{"compound": "Cu3V2O8", "space_group": "P-1", "method": "PBE0", "remark": "the magnetic order is undecided", "maximum local moment m_max [Bohr magnetons]": 0.75, "saturation magnetic polarisation Js [T]": 0.00}
{"compound": "EuGe2-type CaSi2", "measured": "CaSi2 (6-layer polytype, R-3m): formation enthalpy = -113.4 kJ/mol, or -0.3918 eV/atom (powder, 298 K, Knudsen effusion mass spectrometry and microbalance)", "method": "rev-vdW-DF2", "E_f [eV atom⁻¹]": -0.4}
{"compound": "tetragonal SiS2", "space_group": "I-42d", "measured": "SiS2 (Ibam): formation enthalpy = -250.6 kJ/mol (298 K)", "method": "B3LYP", "E_f [eV atom⁻¹]": -0.7}
{"compound": "ordered Mg0.5Hg0.5Se", "space_group": "Pmn2_1", "method": "AMSET without the carriers' screening of phonons (r2SCAN's bands fitted to HSE06's, with spin-orbit coupling)", "ratio of POP to total scattering rate for holes in the pristine crystal at T = 300 K [%]": 95, "best-to-worst-axis S²σ ratio at 300 K from AMSET, at the hole concentration that maximises the best-axis S²σ": 107.2, "maximum p-type power factor along the best axis at 300 K from AMSET [μW/(cm K²)]": 11.2, "hole conductivity σp from AMSET (10¹⁹ holes/cm³, 300 K) [S/cm]": 26, "AMSET-calculated mobility at 300 K for a hole concentration of 10¹⁹ cm⁻³ [cm²/(V s)]": 17}
{"compound": "La7Ta3W4O30", "space_group": "P-1", "method": "r2SCAN with the gap of HSE06, with independent particles", "largest principal value of the long-wavelength refractive index n∞": 2.21, "oscillator energy in the single-oscillator model of refractive index dispersion [eV]": 8.7}
{"compound": "Ag2InGaTe4", "space_group": "I-4", "method": "phonons at Γ and the response to a field (r2SCAN)", "static relative permittivity supplied to AMSET": 12.3, "effective polar phonon energy [meV]": 20}
{"compound": "La2Si2O7", "space_group": "C2/m", "method": "r²SCAN", "E_f [eV atom⁻¹]": -3.4}
{"compound": "Lu6WO12", "space_group": "R-3", "method": "r²SCAN", "frequency of the highest optical mode at q = 0 neglecting LO–TO splitting [cm-1]": 806, "frequency of the most intense Raman mode in the 120–400 cm⁻¹ range [cm-1]": 372, "Raman scattering efficiency of the strongest peak in the 120–400 cm⁻¹ range [10⁻⁹ per cm and steradian]": 60.5, "peak area of the strongest Raman mode in the 120–400 cm⁻¹ region normalized to the area of the entire spectrum [%]": 7, "total Raman efficiency S_tot in the 120–400 cm⁻¹ window without LO lines [10⁻⁹ per cm and steradian]": 198.3}
{"compound": "Y2Ni4AlSi3", "space_group": "P-4m2", "method": "r²SCAN", "computed E_gap [eV]": 0.0}
{"compound": "ZrCoSi", "space_group": "Pnma", "method": "r²SCAN", "shear modulus μ [GPa]": 96, "elastic modulus [GPa]": 241}
{"compound": "CaZnGe", "space_group": "P6_3/mmc", "method": "r²SCAN", "remark": "only rough, in a semimetal", "intermediate-to-maximum principal plasma frequency ratio": 1}
{"compound": "Li2Nb4O11", "space_group": "R-3c", "method": "r2SCANh", "computed smallest direct band-gap energy Eg,dir [eV]": 4.21, "bandgap calculated with spin–orbit coupling (SOC) [eV]": 3.92, "D_calc [g/cm3]": 4.59, "decomposition energy (negative if stable) [meV/atom]": 47}
{"compound": "rocksalt ThN", "method": "r²SCAN", "line resistivity at 8 nm linewidth and 300 K (square cross-section, r2SCAN) [μΩ cm]": 30.5}
{"compound": "double perovskite Ba2NiMoO6", "space_group": "Fm-3m", "system": "transition: Néel", "method": "r2SCAN+U fit to orders", "mean-field Néel temperature T_N from energy mapping [K]": 51, "Curie-Weiss temperature from energy mapping [K]": -60, "width of the magnon spectrum from mapping the energies of magnetic orders onto a spin model [meV]": 14, "spin-wave velocity vsw from exchange constants fitted to different magnetic orders [km s⁻¹]": 10.1}
{"compound": "LaAuSn", "space_group": "P6_3mc", "method": "r2SCAN+rVV10", "magnetization M [μ_B/atom]": 0.0}
{"compound": "rocksalt ZrC", "measured": "formation enthalpy = -207.1 kJ/mol (298 K)", "method": "r²SCAN", "E_f [eV atom⁻¹]": -1.0}
{"compound": "TlPd2Se3", "space_group": "P-3m1", "system": "temperature: 300", "method": "PBEsol", "PBEsol-BTE ratio of four-phonon to total scattering for heat-transporting modes at T = 300 K [%]": 10.4, "MFP above which phonons contribute half of κL at 300 K from the Boltzmann transport equation with PBEsol [nm]": 23.2}
{"compound": "CuPO3F", "space_group": "P-1", "method": "r2SCAN+U+rVV10", "magnetization M [μ_B/atom]": 0.0}
{"compound": "orthorhombic LiGaSe2", "method": "r²SCAN", "incompressibility [GPa]": 39}
{"compound": "AgZn2GaS4", "space_group": "I-42m", "method": "HSE06", "lattice contribution to the a-axis thermal conductivity at 300 K (HSE06 + BTE) [W/m·K]": 5.93, "HSE06-BTE κl ∥ b at 300 K [W/m·K]": 5.93, "κL,c (300 K, BTE, HSE06) [W/m·K]": 5.45, "thermal-conductivity-weighted median phonon mean free path at 300 K from HSE06 BTE calculations [nm]": 136.4, "HSE06-BTE average κ_lat at 300 K with no isotope scattering [W/m·K]": 5.84, "proportion of heat-carrying phonon scattering due to 4-phonon interactions at 300 K (Peierls-Boltzmann equation, HSE06 hybrid functional) [%]": 21.8}
{"compound": "Ag2CuGeO4", "space_group": "C2/m", "system": "temperature: 300", "method": "Boltzmann equation in the hybrid HSE06", "remark": "without scattering by spins", "orientationally averaged κph at T = 300 K from the BTE with HSE06 force constants [W/m·K]": 16.28, "HSE06 Boltzmann-transport lattice thermal conductivity κl along the poorest-conducting direction at 300 K [W/m·K]": 7.43, "ratio of κL along the most conductive direction to that along the least conductive at 300 K (Boltzmann transport, HSE06)": 3.01}
{"compound": "Ti2ReB2", "space_group": "P4/mbm", "method": "phonons alone in r2SCAN, at 300 K", "electronic mean free path ℓ at T = 300 K calculated with r²SCAN [nm]": 18.4}
{"compound": "Li2MgSiS4", "space_group": "Pmn2_1", "method": "AMSET without the carriers' screening of phonons (r2SCAN's bands fitted to HSE06's, with spin-orbit coupling)", "AMSET-calculated hole mobility μh at 600 K [cm²/(V s)]": 2, "AMSET power factor S²σ at optimal hole doping at 600 K [μW/(cm K²)]": 2.4, "AMSET-predicted Seebeck coefficient α at nh = 10¹⁹ cm⁻³ and T = 600 K [μV K⁻¹]": 499, "p-type zT_max at 600 K for an assumed κ_lat": 0.14, "AMSET-calculated p-type mobility at 600 K along the axis with the second-highest mobility [cm²/(V s)]": 1, "hole POP scattering rate at 600 K (undoped crystal) [per ps]": 416.3}
{"compound": "CsNaGa2H8", "space_group": "R-3", "method": "r²SCAN", "incompressibility [GPa]": 11}